Calculated properties

| Compound | Space group | System | Functional | Remark | Result | measured |
|---|---|---|---|---|---|---|
| Nb4W2C5 | C2 | P substituting for C (site 4 of 5), 1 in 15 | GGA-PBEsol | - | density of electronic states g(E) within roughly 0.4 eV on either side of the Fermi level 0.430 states/eV per atom | - |
| hexagonal Hf3Zr3FeBi2 | P-62m | Ta_Zr defect, 16.7% Ta substitution | GGA-PBEsol | - | density of electronic states g(E) within roughly 0.4 eV on either side of the Fermi level 0.850 states/eV per atom | - |
| FePt2Ni | P4/mmm | - | GGA-PBEsol | - | density of electronic states g(E) within roughly 0.4 eV on either side of the Fermi level 0.957 states/eV per atom; spin polarisation near the Fermi level -50.98 %; largest on-site spin moment 3.178 Bohr magnetons | - |
| trigonal TaSn4S6Se4 | P3m1 | N_S defect (site 6 of 6), 1 in every 18 substituted | rVV10 | - | density of electronic states g(E) within roughly 0.4 eV on either side of the Fermi level 0.343 states/eV per atom | - |
| CaNbPd6 | P4/mmm | Mg substituting for Ca, 1 in 4 | GGA-PBEsol | - | density of electronic states g(E) within roughly 0.4 eV on either side of the Fermi level 0.513 states/eV per atom | - |
| monoclinic Zr8N7 | C2/m | O_N defect (site 4 of 4), 1 in every 14 substituted | r²SCAN | - | density of electronic states g(E) within roughly 0.4 eV on either side of the Fermi level 0.357 states/eV per atom | - |
| TaVMn2Ir2Al2 | P-4m2 | - | LDA | - | density of electronic states g(E) within roughly 0.4 eV on either side of the Fermi level 0.359 states/eV per atom | - |
| SrPt4Ga2 | P42/mnm | neutral Sr vacancy, 28-atom cell | GGA-PBEsol | - | density of electronic states g(E) within roughly 0.4 eV on either side of the Fermi level 0.369 states/eV per atom | - |
| tetragonal MgRh2NiC | P4/mmm | - | HSE | doubtful: the average over energy may be far from the value at the Fermi level itself, and can even change the other way | density of electronic states g(E) within roughly 0.4 eV on either side of the Fermi level 0.151 states/eV per atom | - |
| monoclinic Y2Pt6P | C2/m | P_i^× defect, 36-atom host supercell | r²SCAN | - | density of electronic states g(E) within roughly 0.4 eV on either side of the Fermi level 0.386 states/eV per atom | - |
| trigonal Pt2NiCuAl6 | P3m1 | - | optB88-vdW | - | density of electronic states g(E) within roughly 0.4 eV on either side of the Fermi level 0.206 states/eV per atom | - |
| monoclinic Ba5Ga2Bi5 | C2/m | - | HSE | - | density of electronic states g(E) within roughly 0.4 eV on either side of the Fermi level 0.331 states/eV per atom | - |
| tetragonal LaCu4P3 | P4/mmm | O_i^× defect, 32-atom host supercell | HSE | - | density of electronic states g(E) within roughly 0.4 eV on either side of the Fermi level 0.271 states/eV per atom | - |
| orthorhombic AlGa3N2PSb | Imm2 | - | r²SCAN | - | density of electronic states g(E) within roughly 0.4 eV on either side of the Fermi level 0.132 states/eV per atom; energy of mixing ΔE_mix (reference states: Ga4N2PSb and Al4N2PSb, both in space group Amm2) 5.260 meV/atom | - |
| trigonal HfTiSi | P31m | vanadium-for-Ti substitution, 1 in every 9 substituted | LDA | - | density of electronic states g(E) within roughly 0.4 eV on either side of the Fermi level 0.652 states/eV per atom | - |
| tetragonal Zr2MoSi2 | P4/mbm | In_Si defect, 1 in every 12 substituted | HSE | - | density of electronic states g(E) within roughly 0.4 eV on either side of the Fermi level 0.287 states/eV per atom | - |
| Y6SiSe3S2 | C2/m | - | N12 | - | density of electronic states g(E) within roughly 0.4 eV on either side of the Fermi level 0.383 states/eV per atom | - |
| triclinic Hf3Sn2Se5Te5 | P1 | Te_i^× defect, 30-atom host supercell | OFR2 | - | density of electronic states g(E) within roughly 0.4 eV on either side of the Fermi level 0.287 states/eV per atom | - |
| triclinic SrAg9Zn3 | P-1 | Sr_i^× defect, 26-atom host supercell | GGA-PBEsol | - | density of electronic states g(E) within roughly 0.4 eV on either side of the Fermi level 0.329 states/eV per atom | - |
| In3AlN2As2 | Pm | - | GGA-PBEsol | - | density of electronic states g(E) within roughly 0.4 eV on either side of the Fermi level 0.112 states/eV per atom | - |
| rhombohedral CaPd4In2Sn | R-3m | Ca_In^× defect, 32-atom host supercell | r²SCAN | - | density of electronic states g(E) within roughly 0.4 eV on either side of the Fermi level 0.323 states/eV per atom | - |
| tetragonal TaRh4 | I4/mmm | - | rMS-RPBEl | - | density of electronic states g(E) within roughly 0.4 eV on either side of the Fermi level 1.044 states/eV per atom | - |
| trigonal YCuZn | P31m | Li_Zn defect, 1 in every 9 substituted | GGA-PBEsol | - | density of electronic states g(E) within roughly 0.4 eV on either side of the Fermi level 0.709 states/eV per atom | - |
| hexagonal Ca2PdCuP2 | P-6m2 | Zr_Ca defect, 1 in every 18 substituted | GGA-PBEsol | doubtful | density of electronic states g(E) within roughly 0.4 eV on either side of the Fermi level 0.277 states/eV per atom | - |
| monoclinic Ti3W5 | C2/m | - | HISS | - | density of electronic states g(E) within roughly 0.4 eV on either side of the Fermi level 0.660 states/eV per atom | - |
| hcp cobalt | P6_3/mmc | - | BEEF-vdW | - | density of electronic states g(E) within roughly 0.4 eV on either side of the Fermi level 0.924 states/eV per atom; spin polarisation near the Fermi level -62.45 %; largest on-site spin moment 1.619 Bohr magnetons | ordered moment = 1.71 μB (powder, for Co) |
| TiNb2Sb | P42/mmc | Pb substituting for Sb, 1 in 8 | HISS | - | density of electronic states g(E) within roughly 0.4 eV on either side of the Fermi level 0.756 states/eV per atom | - |
| triclinic TaMoCo3Al7 | P1 | Pb_Al defect (next to 10 Al, 1 Mo and 1 Ta), 1 in every 21 substituted | GGA-PBEsol | - | density of electronic states g(E) within roughly 0.4 eV on either side of the Fermi level 0.713 states/eV per atom | - |
| monoclinic La6SbBi5 | C2/m | - | rev-vdW-DF2 | - | density of electronic states g(E) within roughly 0.4 eV on either side of the Fermi level 0.198 states/eV per atom | - |
| BaSrCoWO6 | F-43m | neutral Ba vacancy, 40-atom cell | GGA-PBEsol | not the ground state | density of electronic states g(E) within roughly 0.4 eV on either side of the Fermi level 0.374 states/eV per atom; spin polarisation near the Fermi level -78.22 %; total magnetic moment per cell 14 Bohr magnetons; largest on-site spin moment 2.766 Bohr magnetons | - |
| trigonal Ru2Co5Cu5 | P3m1 | Au_Co defect (site 5 of 5), 6.67% Au substitution | r²SCAN | - | density of electronic states g(E) within roughly 0.4 eV on either side of the Fermi level 0.677 states/eV per atom; spin polarisation near the Fermi level -17.87 %; total magnetic moment per cell 26.45 Bohr magnetons; largest on-site spin moment 1.953 Bohr magnetons | - |
| tetragonal TaMnNi14 | P4/mmm | N_i^× defect, 32-atom host supercell | GGA-PBEsol | - | density of electronic states g(E) within roughly 0.4 eV on either side of the Fermi level 1.375 states/eV per atom; spin polarisation near the Fermi level -23.47 %; total magnetic moment per cell 13.04 Bohr magnetons | - |